At the DFT-PBEsol level, LiNbO3-type lithium metatantalate shows an average volume per atom of 10.5 Å3/atom. Experiment gives it a volume of 10.56 Å³/atom (diffraction). At the PET-OMAD-S (machine-learned potential) level, GaInAsSb in Cc shows an average volume per atom of 28.2 Å3/atom. At the DFT-PBEsol level, the V-Pt compound V5Pt in Cmmm shows an average volume per atom of 13.2 Å3/atom. At the DFT (r2SCAN) level, fluorite-type strontium dichloride shows an average volume per atom of 28.5 Å3/atom. Measurements on SrCl2 (Fm-3m) find a volume of 28.23 Å³/atom (diffraction).